Simulation summary

According to r2SCAN meta-GGA, GaAl4PAs4 [Imm2] has a calculated band gap of 1.79 eV. At the r2SCAN meta-GGA level, Co₄Mg₃V [#166] shows an enthalpy of formation of 0.17 eV/atom. According to MS-PBEl, ordered PbSnSe₁.₅Te₀.₅ [#38] (remark: doubtful: it includes the strain energy of another functional's geometry) has an enthalpy of formation of -0.36 eV/atom. According to DFT-LDA, Co₄Ga [#87] has a calculated band gap of 0.00 eV. According to GGA-PBEsol, LiRuSiV [#216] has a ρ_calc of 6.378 g/cc, a mean nearest-neighbour (NN) spacing of 2.510 Å, an a-axis length of 5.797 Å and a mean distance d_avg of the 8 nearest atoms from the V site of 2.510 Å. At the PET-OMat-S (machine-learned potential) level, ordered HgSnS₁.₅Te₀.₅ [#99] (remark: without LO-TO splitting) shows a highest Γ-point phonon frequency of 218 cm-1. At the r2SCAN+D3(BJ) level, gold(III) chloride [#14] (8 GPa) shows a mean atomic volume of 20.2 Å^3/atom. In experiments on AuCl3 (P21/c) at ambient pressure, the volume is 26.81 Å³/atom (diffraction). At the vdW-DF-C09 level, Ag₂Al₄CuIr [#156] shows a calculated band gap of 0.00 eV.